DFT results

Crystal & Symmetry & System & measured & Functional & Remark & Calculated electronic band gap [eV] \\
\hline
Li3SeH & No. 221 & +1% biaxial (111) strain at constant perpendicular cell length & - & HSE06 hybrid DFT & - & 4.4 \\
ordered YAs0.5Sb0.5 & No. 123 & - & - & HSE06 hybrid DFT & - & 0.0 \\
Hf5ScRh4 & No. 123 & - & - & r2SCAN-L & - & 0.0 \\
Y2S3 (yttrium(III) sulfide) & No. 70 & +2% biaxial (001) strain at constant perpendicular cell length & unstrained Y2S3 (monoclinic, P21/m): band gap 2.58 eV & DFT (PBEsol) & - & 1.7 \\
Ga6AlBN4As4 & No. 1 & ε_biax = +3% in the (001) plane & - & HSE06 hybrid DFT & - & 0.0 \\
C2Cl3N & No. 14 & at p = 1.5 GPa & - & B3LYP+SOC & - & 6.1 \\
Sc5AlGaN7 & No. 160 & - & - & DFT (PBEsol) & doubtful: the gap is so narrow that the bands may be crossed or inverted & 0.1 \\
MoO3-II & P21/m & -0.5% biaxial strain in the (001) plane & unstrained MoO3 (orthorhombic layered, Pnma): band gap 3.0 eV & r2SCAN+rVV10 & - & 2.2 \\
monoclinic nickel tungstate & - & - & band gap 3.0 eV (monoclinic wolframite, powder, 300 K, optical absorption) & sX-LDA & - & 4.0 \\
Ta3Ru4Cu & No. 47 & +2% strain applied along the [001] axis & - & mBEEF & - & 0.0 \\
ε-Bi2O3 & Pccn & +2% uniaxial strain along [100], other dimensions held & unstrained Bi2O3 (α, monoclinic, P21/c): band gap 2.8 eV & GW (G0W0 from r2SCAN) & - & 3.3 \\
Hg5ZnSTe5 & No. 156 & - & - & PBE0 & - & 0.6 \\